## B1 rubidium hydride
PBE results
volume per atom: 28.0 Å³ per atom
experimental value: volume 27.50 Å³/atom (diffraction)

## face-centered cubic platinum
PBEsol results
N(E) within ~0.4 eV of E$_F$: 1.430 states/eV per atom

## ordered W$_{0.75}$Mo$_{0.25}$Si$_2$ [No. 71]
PET-MAD-S 1.6 (machine-learned potential) results
ΔE$_f$: -0.35 eV per atom

## Al$_2$InO$_6$Sc [No. 14], (001) surface, 10.3 Å thick film
PBEsol0 results
calculated lowest direct bandgap: 4.020 eV

## ordered InP$_{0.4}$As$_{0.2}$Sb$_{0.4}$ [No. 8], neutral missing phosphorus atom (v$_{\mathrm{P}}$) (site 2 of 2), 30-atom host supercell, chemical potentials taken from the elemental phases
r2SCAN results
remark: doubtful
E$_f$: 2.65 eV

## SnO (tin monoxide), fluorine replacing oxygen (F$_{\mathrm{O}}$) in a sheet, on 1 of 18 sublattice sites
r²SCAN+D3(BJ) results
calculated maximum gap around the Fermi energy: 3.014 eV
calculated HOMO-LUMO energy gap ΔE$_{HL}$: 0.000 eV

## Al$_3$As$_3$Ga$_2$InP$_3$ [No. 8]
GFN1-xTB (tight binding) results
bulk modulus B: 62 GPa

## Ag$_6$InZn [No. 123], neutral zinc antisite on the indium site (Zn$_{\mathrm{In}}$), periodic cell with 32 atoms
PBEsol results
N(E) within ~0.4 eV of E$_F$: 0.296 states/eV per atom

## rock-salt NaBr [Fm-3m], (110) surface, 6.3 Å film
PBEsol results
surface energy γ: 0.31 J m-2
experimental value: NaBr (Fm-3m): surface energy 0.178 J/m² ((001) face, extrapolated to 0 K, cleavage or contact angle)

## MoN$_2$Ti$_3$ [No. 5]
r2SCAN results
N(E) within ~0.4 eV of E$_F$: 0.667 states/eV per atom

## Ga$_4$Ti$_2$Y [No. 139]
r2SCAN results
N(E) within ~0.4 eV of E$_F$: 0.723 states/eV per atom

## InGaSe2 [P-3m1]
HSE03 results
calculated lowest direct bandgap: 1.151 eV

## Ag$_3$H$_2$KN$_2$ [No. 160]
PBE results
volume per atom: 15.4 Å³ per atom

## Zr$_3$N$_4$ (zirconium(IV) nitride) [No. 141]
r²SCANh results
calculated maximum gap around the Fermi energy: 1.607 eV
calculated HOMO-LUMO energy gap ΔE$_{HL}$: 1.607 eV
experimental value: Zr3N4 (cubic Th3P4 type, I-43d): band gap 1.6 eV (direct; spectroscopy combined with theory, soft X-ray spectroscopy)

## ZrO2, (010) film, about 8 Å thick, with W for the outermost Zr
r2SCAN results
conduction band minimum below the vacuum level: 3.97 eV

## ordered In$_{0.5}$Ga$_{0.5}$N [No. 160], (11-20) surface, 6.8 Å thick film
PBE results
mean nearest-neighbour distance: 1.963 Å
vertical distance between the film's topmost and bottommost nuclei: 5.457 Å
smallest interatomic separation: 1.877 Å